crystal & symmetry & experiment & method & B$_{0}$ [GPa] \\
\hline
Ta$_{3}$Ru & Immm, no. 71 & - & r2SCAN & 239 \\
Ta3VP4 & Pmm2 & - & PBEsol & 211 \\
CdF$_{2}$·H$_{2}$O & P2$_{1}$, no. 4 & - & r2SCAN+rVV10 & 58 \\
bismuth oxyselenide & I4/mmm, no. 139 & - & r2SCAN+D4 & 90 \\
Ta3NbNi12 & P4/mmm & - & r2SCAN & 241 \\
Hf$_{9}$TiSnO$_{21}$ & P$\bar{1}$, no. 2 & - & r2SCAN & 182 \\
Ir$_{2}$Be$_{2}$Zn & P4/mbm, no. 127 & - & r2SCAN & 223 \\
BaThSbS & P4/nmm, no. 129 & - & r2SCAN+rVV10 & 65 \\
ordered Sc$_{0.1}$Al$_{0.9}$N & P3m1, no. 156 & - & r2SCAN & 203 \\
Pt$_{2}$Hf$_{8}$N$_{7}$ & R$\bar{3}$m, no. 166 & - & r2SCAN & 242 \\
Cs$_{2}$PbW$_{3}$O$_{12}$ & R32, no. 155 & - & r2SCAN & 92 \\
TcBe3 & P63/mmc & - & r2SCAN & 172 \\
potassium tetrabromogallate & R3c, no. 161 & - & r2SCAN+rVV10 & 11 \\
Li$_{3}$V$_{4}$O$_{12}$ & P$\bar{1}$, no. 2 & - & r2SCAN+rVV10 & 88 \\
MgZrS$_{2}$ & P6$_{3}$/mmc, no. 194 & - & r2SCAN & 108 \\
NdPaO$_{4}$ & Fd$\bar{3}$m, no. 227 & - & r2SCAN & 197 \\
BaRh$_{2}$SiAs & Cmcm, no. 63 & - & r2SCAN & 79 \\
CsSc$_{2}$Hf$_{2}$N$_{5}$ & R$\bar{3}$m, no. 166 & - & r2SCAN & 160 \\
Pd2MnIn & Fm-3m & - & r2SCAN & 137 \\
MoTe$_{2}$O$_{7}$ & P2$_{1}$/c, no. 14 & - & r2SCAN+rVV10 & 34 \\
Y2PaRu & Pnma & - & r2SCAN & 60 \\
NiPt$_{3}$Si$_{4}$ & P2$_{1}$/m, no. 11 & - & r2SCAN & 189 \\
Nb2Co2AlSb & P-4m2 & - & r2SCAN & 173 \\
diindium triselenide & R3m, no. 160 & bulk modulus = 40 GPa (3-layer polytype, powder, synchrotron XRD in diamond anvil cell) & r2SCAN & 26 \\